Calculated properties

When Sn$_7$ZnO$_8$ [R3, No. 146] is calculated with TASK, the calculated smallest vertical gap minus fundamental gap at the TASK level is 0.00 eV.

When beta-potassium silanide is calculated with DFT (r2SCAN), the heat of formation is -0.19 eV/atom.

We ran DFT (r2SCAN) on Al2SeO6 [P42/mnm] and found that its heat of formation is -2.09 eV/atom.

When Y$_3$AsN$_4$ [I$\bar{4}$3m, No. 217] is calculated with DFT (r2SCAN), the magnetization M is 0.00 μB per atom.

We ran HSE06+D3 on IrLaSe$_2$S [Pnma, No. 62] and found that its magnetization M is 0.00 μB per atom.

We ran r²SCAN+rVV10 on cubic perovskite Rh$_3$YB and found that its calculated E$_g$ is 0.00 eV. When Rh3YB (Pm-3m) is measured, the band gap is 0 eV (a metal, no gap).

We ran r²SCAN+rVV10, from the Fermi surface on Pb$_2$AsS [R$\bar{3}$m, No. 166] and found that its mean plasma energy ħω_p is 5.12 eV.

We ran r²SCAN+rVV10 on the (20-1) surface of PbAs2Te4 [P21/m] and found that its surface energy γ is 0.27 J m⁻².

We ran rev-vdW-DF2 on niobium disulfide [R$\bar{3}$m, No. 166] and found that its heat of formation is -1.09 eV/atom. Experimentally, NbS2 (phase not stated) has a formation enthalpy of -356 kJ/mol (298.15 K).

When lithium nickel phosphate [Pnma, No. 62] is calculated with r²SCAN+U, the magnetization M is 0.00 μB per atom.

We ran DFT (r2SCAN) on a (001) slab of RhSc$_2$CoTe$_2$ [P$\bar{4}$m2, No. 115] (treated as non-magnetic) and found that its surface energy γ is 1.24 J m⁻².

When double perovskite MoZnBa$_2$O$_6$ (temperature: 300) is calculated with Boltzmann equation in r²SCAN+U, the Tr(κ$_{ph}$)/3 at 300 K from the phonon Boltzmann equation at the r2SCAN+U level is 4.29 W/mK, the lattice thermal conductivity along the least conductive direction at 300 K (BTE, r2SCAN+U) is 4.29 W/mK, the κ$_{lat}$ anisotropy ratio (max/min) at 300 K from BTE calculations using r2SCAN with a Hubbard U correction is 1.00, the r2SCAN+U BTE mode-averaged phonon linewidth normalized by frequency at 300 K is 2.63 % and the relative contribution of phonon coherences to the lattice thermal conductivity at 300 K (BTE, r2SCAN+U) is 8.06 %.

When Tm2Zr5Nb [Amm2] is calculated with r²SCAN, quasi-harmonic to first order, the average linear CTE at 300 K (r2SCAN) is 7.5 ppm/K, the mean α$_L$ (r²SCAN, 300–1000 K) is 8.0 ppm/K, the r2SCAN Grüneisen parameter γ at 300 K is 1.08 and the thermal pressure coefficient αK_T at 300 K calculated with r²SCAN is 1.86 MPa/K.

When a (110) slab of SnPdMg [F$\bar{4}$3m, No. 216] is calculated with DFT (r2SCAN), the surface energy γ is 0.98 J m⁻².

We ran DFT (r2SCAN) on Ti2InB2 [P-6m2] and found that its mass per unit volume is 5.98 g/cm3, its ΔE vs. competing phases is -24 meV/atom, its cohesive energy per atom is 5.63 eV/atom and its DOS(E$_F$) is 0.27 per eV per atom.

When ScLiP$_2$S$_6$ [P$\bar{3}$1c, No. 163] is calculated with MPB, on r²SCAN with the gap of HSE06, the shortest wavelength with anomalous dispersion in a waveguide is 680 nm.

When Si$_3$C$_2$S$_2$ [P$\bar{4}$m2, No. 115] is calculated with r²SCAN+D4, the shear modulus μ is 48 GPa and the Young's modulus (Y) is 115 GPa.

We ran r²SCAN+rVV10 on a (110) slab of PdK$_2$P$_2$ [Cmcm, No. 63] and found that its surface energy γ is 0.38 J m⁻².

When PbGe$_5$O$_{12}$ [P$\bar{3}$1m, No. 162] is calculated with DFT (r2SCAN), the mass per unit volume is 7.08 g/cm3, the ΔE vs. competing phases is 64 meV/atom and the cohesive energy per atom is 4.75 eV/atom.

When Al2CTe [I-42d] is calculated with DFT (r2SCAN), the volume per atom is 18.7 Å3/atom.

We ran r²SCANh on rubidium auride [Fm$\bar{3}$m, No. 225] and found that its calculated E$_g$ (direct) is 2.91 eV, its mass per unit volume is 5.51 g/cm3 and its ΔE vs. competing phases is 68 meV/atom. Experiment gives RbAu (CsCl type, Pm-3m) a density of 6.78 g/cm³.

When Ca$_2$MgC$_3$O$_9$ [P31c, No. 159] is calculated with DFT (r2SCAN), the r2SCAN electronic dielectric constant is 2.63.

When PdCuO$_2$ [I4$_1$22, No. 98] (temperature: 300) is calculated with Boltzmann equation in the hybrid HSE06 (remark: without scattering by spins), the average lattice thermal conductivity at 300 K (HSE06) is 75.7 W/mK, the smallest principal value of the HSE06 BTE lattice thermal conductivity tensor at 300 K is 72.51 W/mK and the ratio of maximum to minimum directional lattice thermal conductivity at 300 K from the Boltzmann transport equation with HSE06 is 1.07.

When RbTi4Ge4Te4 [Cmmm] (spin-orbit: if heavy) is calculated with the Boltzmann equation for a metal (r²SCAN, scaled by Ziman's formula, with PBEsol's spin-orbit correction), the Ziman resistivity ρ$_e$-ph at T = 77 K (r²SCAN plus SOC correction, if any) is 3.56 μΩ cm.